Computed values

G0W0@r2SCAN predicts that Cd2ZnGaSbTe3 [Pmn2_1, orthorhombic] (start: r²SCAN) has a least direct gap by G0W0 from r2SCAN of 1.45 eV and an excess of the least direct gap over the band gap by G0W0 from r2SCAN of 0.00 eV.
G0W0@r2SCAN predicts that KGaO2 [Pbca, orthorhombic] (start: r²SCAN) has a least direct gap by G0W0 from r2SCAN of 6.02 eV and an excess of the least direct gap over the band gap by G0W0 from r2SCAN of 0.04 eV.
G0W0@r2SCAN predicts that LaLuSe3 [P2_1/m, monoclinic] (start: r²SCAN) has a least direct gap by G0W0 from r2SCAN of 2.51 eV and an excess of the least direct gap over the band gap by G0W0 from r2SCAN of 0.47 eV.
When MoTe2 (P63/mmc) is measured, the smallest direct gap is 1.03 eV (room-temperature photoluminescence). G0W0@r2SCAN gives 2H-MoTe2 [P63/mmc] (start: r²SCAN) a least direct gap by G0W0 from r2SCAN of 1.28 eV and an excess of the least direct gap over the band gap by G0W0 from r2SCAN of 0.22 eV.
G0W0@r2SCAN predicts that alpha-B2O3 [P3121] has a least direct gap by G0W0 from r2SCAN of 10.56 eV and an excess of the least direct gap over the band gap by G0W0 from r2SCAN of 0.27 eV.
G0W0@r2SCAN gives alpha-Zn2V2O7 a least direct gap by G0W0 from r2SCAN of 4.67 eV and an excess of the least direct gap over the band gap by G0W0 from r2SCAN of 0.11 eV.
Experimentally, CdGa2Se4 (I-4) has a smallest direct gap of 2.32 eV (thiogallate, 300 K, allowed transition, optical). G0W0@r2SCAN gives defect chalcopyrite CdGa2Se4 [I-4, tetragonal] (start: r²SCAN) a least direct gap by G0W0 from r2SCAN of 2.80 eV and an excess of the least direct gap over the band gap by G0W0 from r2SCAN of 0.00 eV.
Experiment gives Bi2O3 (β, tetragonal, P-421c) a band gap of 2.58 eV. G0W0@r2SCAN predicts that Bi2O3 [P4/nmm] (start: r²SCAN) has a least direct gap by G0W0 from r2SCAN of 1.53 eV and an excess of the least direct gap over the band gap by G0W0 from r2SCAN of 0.51 eV.
G0W0@r2SCAN predicts that NaAlSe2 [I4/mcm, tetragonal] (start: r²SCAN) has a least direct gap by G0W0 from r2SCAN of 4.31 eV and an excess of the least direct gap over the band gap by G0W0 from r2SCAN of 0.30 eV.
G0W0@r2SCAN gives TaBO4 [I4_1/amd, tetragonal] (start: r²SCAN) a least direct gap by G0W0 from r2SCAN of 5.66 eV and an excess of the least direct gap over the band gap by G0W0 from r2SCAN of 0.04 eV.
G0W0@r2SCAN gives La2Ga4O9 [Pbam, orthorhombic] (start: r²SCAN) a least direct gap by G0W0 from r2SCAN of 5.21 eV and an excess of the least direct gap over the band gap by G0W0 from r2SCAN of 0.03 eV.
G0W0@r2SCAN predicts that calcite-type CdCO3 has a least direct gap by G0W0 from r2SCAN of 6.56 eV and an excess of the least direct gap over the band gap by G0W0 from r2SCAN of 0.91 eV.